Simulation summary

Formula; Symmetry; Case; Method; Remark; Result; expt.
vacancy-ordered double perovskite Cs2SnCl6; Fm-3m; +2.4% uniaxial strain along [001]; GGA-PBEsol; -; "lowest zone-center optical phonon frequency (negative if imaginary) 42.66 1/cm; mean electronic dielectric constant ε∞ 2.949; polarization-averaged long-wavelength refractive index 1.717"; unstrained Cs2SnCl6 (Fm-3m): refractive index 1.672 (powder, at 589 nm, grain immersion in white light)
ferroelectric LiNbO₃; R3c; started as R3c; SevenNet-l3i5 (machine-learned potential); -; cell volume per atom 11 Å³/atom; volume 10.55 Å³/atom (diffraction)
trigonal MgZnO₂; P3m1; +1% uniaxial strain along [0001]; GGA-PBEsol; -; "hole effective mass mh* harmonically averaged over directions 0.930 mₑ; total energy per atom referenced to zero strain 0.375 meV/atom; σ (uniaxial, tension positive) 1.167 GPa"; -
hexagonal RuCoSn₂; P6/mmm; -; r²SCAN; doubtful: it includes the strain energy of another functional's geometry; formation energy per atom 0.0 eV per atom; -
rhombohedral Zn₂SSe; R3m; -; DFT-LDA; -; lowest zone-center optical phonon frequency (negative if imaginary) 56.53 1/cm; -
tetragonal BaCaZr₂O₆; P4/mmm; -; DFT-LDA; -; cell volume per atom 14 Å³/atom; -
TiMo3S8; P-6m2; -; GGA-PBE; -; electronic density of states near the Fermi level (within about 0.4 eV) 0.116 states/eV per atom; -
Ti₂AlC MAX phase; P6₃/mmc; at 9 GPa; PET-OMat-S (machine-learned potential); -; cell volume per atom 13 Å³/atom; -
monoclinic Li₂TaNbO₆; C2/m; +2.4% uniaxial strain along [100], other dimensions held; HSE06@PBE; -; calculated direct gap Eg,dir 5.758 eV; -
CrSBr; -; 2D sheet; PBEsol+U; -; E_vac − E_VBM 6.4 eV; -
rhombohedral Mg₂SnSiO₆; R3; -; SevenNet-0+D3(BJ) (machine-learned potential); -; lowest zone-center optical phonon frequency (negative if imaginary) 190.0 1/cm; -
orthorhombic Al₄P₃As; Amm2; -; GGA-PBEsol; -; ε(0) 11; -